Computed values

Crystal	Symmetry	Case	Theory	Result	experiment
ScPb2NbO6	Amm2	-	r²SCAN	computed VBM–CBM gap 3.15 eV	ScPb2NbO6 (alloy, Pm-3m): band gap 3.2 eV (optical absorption edge)
NbCdGa2	P4/mmm, No. 123	same cell size and shape as HfCdGa2	PBEsol	lowest optical phonon frequency at Γ (imaginary shown as negative) 104.8 cm^-1	-
Pb3Zn2Se5	R3m, No. 160	(0001) biaxial strain, ε = -1%	r2SCAN+rVV10	strain perpendicular to the (0001) plane 1.004 %	-
TiCo4Ag3	I4/mmm, No. 139	-	EAM (force field)	bulk modulus K 150 GPa	-
B4P2AsSb	Pmm2, No. 25	-	PET-MAD-S 1.6 (machine-learned potential)	lowest optical phonon frequency at Γ (imaginary shown as negative) 134.8 cm^-1	-
Sc2O2S	P-3m1	-	WC	me* 0.79 m_e	-
Ta5Cr	C2/m, No. 12	+1% uniaxial strain parallel to [001]	HSE06	computed VBM–CBM gap 0.00 eV	-
Ti6VMoC4	R3m	-	SOGGA	heat of formation -0.60 eV per atom	-